Computed values

Ge3SSeTe [P3m1], (11-20) surface, 9.9 Å film
functional: DFT-LDA
remark: doubtful: the cells may differ in a second way, such as a distortion that only some of them made, so their differences needn't come from the stated change
computed smallest direct gap: 0.593 eV

TiGeO4 [Pmn21], (100) surface, 7.3 Å film
functional: HSEsol
computed smallest direct gap: 3.329 eV

ilmenite CdSnO3 [R-3], (0001) surface, 10.0 Å film
functional: GGA-PBEsol
computed smallest direct gap: 1.657 eV
observed: bulk CdSnO3 (ilmenite, R-3): band gap 3.07 eV

BaSeO3 [P21/m]
functional: revPBE+D3(BJ)
computed smallest direct gap: 3.840 eV

zinc-blende TiC, (110)-oriented surface, 5.0 Å film
functional: r²SCAN
remark: doubtful: the gap is so narrow that the bands may be crossed or inverted
computed smallest direct gap: 0.514 eV

SnGeN2 [Ima2], (010) surface, 11.7 Å film
functional: GGA-PBE
computed smallest direct gap: 1.159 eV

NaSbO2 [C2/c]
functional: GGA-PBEsol
computed smallest direct gap: 1.256 eV

ZnMg3O4 [P4/mmm]
functional: HSEsol
computed smallest direct gap: 5.258 eV

InGaSe2 [R3m], sheet, 3 layers
functional: PBE+D3
computed smallest direct gap: 0.834 eV

SnZrS4 [P2/m]
functional: HSE
computed smallest direct gap: 1.469 eV

6H-ZnS [P63mc], (10-10)-oriented surface, 7.5 Å film
functional: revPBE+D3
computed smallest direct gap: 0.962 eV
observed: bulk ZnS (6H, P63mc): band gap 3.84 eV

PdSr2O3 [Immm]
functional: HSE06@PBE
computed smallest direct gap: 2.232 eV

B2O3 [R-3c], sheet, 2 layers
functional: r2SCAN+rVV10
computed smallest direct gap: 6.329 eV

In3PSb2 [Imm2]
functional: r²SCAN
computed smallest direct gap: 0.194 eV

rhombohedral Bi [R-3m], (0001) surface, 3.8 Å film
functional: GGA-PBEsol
computed smallest direct gap: 0.482 eV
observed: bulk Bi (R-3m): smallest direct gap 0.01 eV (semimetal, gap at L point, approximate)

PtF4 [Fdd2]
functional: HSE06@PBE
computed smallest direct gap: 3.222 eV

K4NaCl5 [C2/m], (100) surface, 6.4 Å film
functional: HSE
computed smallest direct gap: 4.142 eV

ε-InSe [P-6m2]
functional: HSE06@PBE
computed smallest direct gap: 0.889 eV
observed: band gap 1.31 eV (4 K, near-band-edge photoluminescence peak)

wurtzite MgTe [P63mc], (10-10)-oriented surface, 7.9 Å film
functional: PBE+D3(BJ)
computed smallest direct gap: 2.591 eV
observed: bulk MgTe (β, wurtzite, P63mc): band gap 3.49 eV (direct)

GeSiO4 [C2221]
functional: HSE06@PBE
computed smallest direct gap: 5.943 eV

cubic GaN, (110)-oriented surface, 11.1 Å film
functional: GGA-PBE
computed smallest direct gap: 1.671 eV
observed: bulk GaN (zinc-blende, F-43m): band gap 3.27 eV (approximate value)

Pb3SSeTe [P3m1], (11-20)-oriented surface, 8.6 Å film
functional: GGA-PBE
computed smallest direct gap: 1.094 eV

MoSeTe [P63mc], sheet, 3 layers
functional: HSE06@PBE
remark: doubtful: the step to a band edge, which was taken from another method's bands, may not hold here
computed smallest direct gap: 0.780 eV

orthorhombic SnCaO3, (001)-oriented surface, 8.4 Å film
functional: GGA-PBE
computed smallest direct gap: 1.339 eV

1T-SnSSe, sheet, 5 layers
functional: HSE06@PBE
computed smallest direct gap: 1.322 eV

WSeTe [P-3m1], sheet, 2 layers
functional: PBE+rVV10L
computed smallest direct gap: 0.833 eV

InAl2N3 [P3m1], (11-20) surface, 4.9 Å film
functional: HSE06@PBE
computed smallest direct gap: 1.847 eV

MgSnO2 [Aem2], sheet, 2 layers
functional: DFT-LDA
remark: doubtful: the cell isn't fully relaxed
computed smallest direct gap: 1.967 eV

NaO3Br [P213], (001)-oriented surface, 13.3 Å film
functional: HSE06@PBE
computed smallest direct gap: 6.206 eV

BiSbTe3 [R3m], sheet, 1 layer
functional: PBE+D3
computed smallest direct gap: 1.044 eV

α-ZrNI [Pmmn], sheet, 2 layers
functional: r2SCAN+rVV10
computed smallest direct gap: 1.710 eV

GaSc3N4 [I4/mmm], (100)-oriented surface, 11.2 Å film
functional: HSE
computed smallest direct gap: 2.002 eV